Calculated properties

Sb$_4$TeSe$_3$I$_4$ [P3m1] by HSE06+D3 => CBM effective mass 0.85 m0
β-Co$_2$P$_2$O$_7$, spins up-up-down by HSE06 => computed electronic band gap 4.41 eV
NiAs-type NbS, at 2.5 GPa by MS2 => density of states N(E) averaged over approximately E$_F$ ± 0.2 eV 0.663 states/eV per atom, avg. Fermi velocity v$_F$ 5.454 10⁵ m/s
Ir-Co-Ni-Al compound IrCo$_2$NiAl$_4$ [R$\bar{3}$m] by PBEsol+SOC => magnetic moment per atom 0.17 μ_B/atom
Hf$_5$Te$_6$Se$_2$ [C2/m] by PBEsol => cell volume per atom 26.8 Å³/atom
ZrTaSTe$_3$ [P3m1] by HSEsol => computed electronic band gap 0.00 eV
Ir-Zn compound Ir$_7$Zn [Fm$\bar{3}$m] by HSE06 => formation energy from the elements -0.06 eV per atom
Zr$_4$NbC$_3$N$_2$ [R$\bar{3}$m] by r2SCAN => cell volume per atom 12.3 Å³/atom
Fe-Pd-Pt compound Fe$_2$Pd$_3$Pt$_3$ [Fmmm] by r2SCAN => cell parameter a 7.673 Å, b lattice parameter 7.763 Å, c-axis lattice parameter 7.795 Å, mass per unit volume 14.54 g/cc, avg. NN distance r$_{NN}$ 2.729 Å
C2H6Zn [P21/c], at 1 GPa by LDA => cell volume per atom 8.0 Å³/atom
Th$_4$N$_2$Bi$_2$SO [C222], +1% biaxial strain in the (100) plane by PBEsol => E$_{strain}$ 2.195 meV/atom, mean in-plane stress σ$_∥$ (positive = tensile) 1.626 GPa
magnesium calcium zinc oxide MgCa$_2$ZnO$_4$ [Pmm2] by RPA@r2SCAN => formation energy from the elements -2.58 eV per atom
Ba3Cu6SiGe2 [C2/m], +1.5% biaxial strain in the (001) plane by SevenNet-0 (machine-learned potential) => E$_{strain}$ 3.639 meV/atom, mean in-plane stress σ$_∥$ (positive = tensile) 1.720 GPa
PbGe7 [P-4m2] by PET-OMat-S (machine-learned potential) => bulk modulus 50 GPa
HfZr2Cu [P4/mmm] by r2SCAN => formation energy from the elements -0.09 eV per atom
VSnS$_2$Se$_2$ [P$\bar{3}$m1] by rev-vdW-DF2+SOC => magnetic moment per atom 0.17 μ_B/atom
Co-Ni-Al compound CoNi$_2$Al$_8$ [P$\bar{1}$] by MACE-MPA-0 (machine-learned potential) => cell volume per atom 15.1 Å³/atom
cadmium zinc oxide CdZn$_3$O$_4$ [P$\bar{4}$m2], -0.75% biaxial strain in the (001) plane by LDA => cell volume per atom 12.3 Å³/atom
chalcopyrite CuAlSe$_2$ [I$\bar{4}$2d] by r2SCAN => cell volume per atom 21.6 Å³/atom [experiment: volume = 21.54 Å³/atom (diffraction)]
åkermanite (Ca$_2$MgSi$_2$O$_7$) by r2SCAN => optical absorption threshold at 10 per micron 6.557 eV, reflectance R at λ = 589 nm 6.385 %, real part of the complex refractive index at 589 nm 1.676, extinction coefficient at 589 nm 0.000, real part of the complex refractive index at 193 nm 2.009, extinction coefficient at 193 nm 0.123 [experiment: refractive index = 1.65 (akermanite, at 589 nm, single value)]
copper oxide CuO [C2/m] by PBEsol+DMFT => maximum long-time d-shell magnetic moment in the paramagnetic phase 0.904 Bohr magnetons, instantaneous d-shell moment (maximum over sites) 0.959 Bohr magnetons
V-Al compound V$_3$Al [Cmcm] by SOGGA => cell volume per atom 13.4 Å³/atom
MnTeS$_2$ [R$\bar{3}$m], +1% biaxial strain in the (0001) plane by r2SCAN => magnetic moment per atom 1.07 μ_B/atom
Ta-Cr-Fe-Al compound Ta$_3$Cr$_7$FeAl [P3m1] by r2SCAN => density of states N(E) averaged over approximately E$_F$ ± 0.4 eV 0.830 states/eV per atom
La2NiTiO6 [R-3] by HSEsol (remark: not the ground state) => largest local magnetic moment (spin contribution) 1.725 Bohr magnetons [experiment: La2NiTiO6 (P21/c): ordered moment = 2.05 μB (for Ni, 1.5 K, neutron powder diffraction)]
Zr2TaMn3 [P4/mmm] by LDA => density of states N(E) averaged over approximately E$_F$ ± 0.2 eV 0.965 states/eV per atom, largest local magnetic moment (spin contribution) 0.000 Bohr magnetons
ruthenium platinum nickel silicide RuPt$_4$NiSi$_4$ [Amm2] by PET-OMat-S (machine-learned potential) => cell volume per atom 14.5 Å³/atom
HfZrTi$_2$Pd$_4$Cu$_4$In$_4$ [I$\bar{4}$2m] by PET-OMat-S (machine-learned potential) => cell volume per atom 16.7 Å³/atom
In$_3$Ga$_4$N$_6$As [Cm] by GFN1-xTB (tight binding) => cell volume per atom 15.7 Å³/atom
Co-Ga compound Co$_7$Ga [I4/mmm] by r2SCAN => magnetic moment per atom 1.54 μ_B/atom
scandium bismuth sulfide ScBiS$_3$ [R3c] by r2SCAN => CBM effective mass 0.74 m0
In$_3$As$_2$Sb [Immm], +1% biaxial strain in the (001) plane by HISS => density of states N(E) averaged over approximately E$_F$ ± 0.2 eV 0.448 states/eV per atom, E$_{strain}$ 1.702 meV/atom, mean in-plane stress σ$_∥$ (positive = tensile) 1.032 GPa